alpha-LiGaO$_{2}$, +2.4% [11$\bar{2}$0] uniaxial strain, lateral dimensions fixed | r2SCAN | calculated direct band gap: 4.703 eV [observed: unstrained LiGaO2 (Pna21): band gap 5.6 eV (powder, optical band gap)]
ferroelectric LiNbO$_{3}$, +1.6% [0001] uniaxial strain | PBE | calculated direct band gap: 3.525 eV [observed: unstrained LiNbO3 (R3c): smallest direct gap 3.8 eV (single crystal, optical absorption)]
Sr$_{2}$SnPbO$_{6}$ (space group Pmm2, no. 25), at the lattice parameters of Sr$_{2}$SnTiO$_{6}$ | PW91 | calculated direct band gap: 1.417 eV
MgAl$_{2}$H$_{8}$ (space group P$\bar{3}$m1, no. 164) | rev-vdW-DF2 | calculated direct band gap: 4.860 eV
In$_{3}$Al$_{2}$BN$_{6}$ (space group Cm, no. 8) | HSE06@PBE | calculated direct band gap: 2.007 eV
InGaP$_{2}$ (space group P$\bar{4}$m2, no. 115), at the lattice parameters of InGaAs$_{2}$ | PBE0 | calculated direct band gap: 1.278 eV [observed: unstrained Ga0.5In0.5P (alloy, F-43m): band gap 1.98 eV]
Sb2Te3 (space group R-3m), +1% biaxial strain in the (0001) plane | r²SCAN+D3(BJ) | calculated direct band gap: 0.217 eV
Ba$_{3}$In$_{2}$O$_{3}$Se$_{3}$ (space group Imm2, no. 44) | LAK | calculated direct band gap: 0.953 eV
alpha-SnSe, +1.5% [010] uniaxial strain | GW (G0W0@PBE) | calculated direct band gap: 0.968 eV [observed: unstrained SnSe (orthorhombic layered, Pnma): smallest direct gap 1.06 eV (single crystal, 300 K, spectroscopic ellipsometry)]
C (space group Ia-3) | PBE0 | calculated direct band gap: 4.519 eV [observed: C (Fd-3m): smallest direct gap 7.3 eV (ultraviolet reflectance with Kramers-Kronig analysis)]
SnSiO$_{4}$ (space group Pc, no. 7), (001)-plane biaxial strain: +4.5%, cell clamped out of plane | HSE06@PBE | calculated direct band gap: 5.132 eV
AgHgSbS$_{3}$ (space group Cc, no. 9), at the lattice parameters of AgHgAsS$_{3}$ | r2SCAN | calculated direct band gap: 1.507 eV